{"formula": "PtPdGeSi", "sg": "P21/m", "case": "+0.5% biaxial strain in the (100) plane", "xc": "optB88-vdW", "calculated band gap [eV]": 0.00}
{"formula": "InAl2Sb3", "sg": "P3m1", "case": "at 1.5 GPa", "xc": "DFT-PBEsol", "calculated smallest direct gap [eV]": 0.829}
{"formula": "BiSbSe2Te", "sg": "P2/m", "xc": "DFT (LDA)", "remark": "doubtful: the gap is so narrow that the bands may be inverted", "electron effective mass [m_e]": 0.09}
{"formula": "KTaO3 (potassium tantalate)", "sg": "Pm-3m, No. 221", "xc": "DFT-PBEsol", "volume [Å³/atom]": 12.7, "measured": "volume 12.69 Å³/atom (298 K, diffraction)"}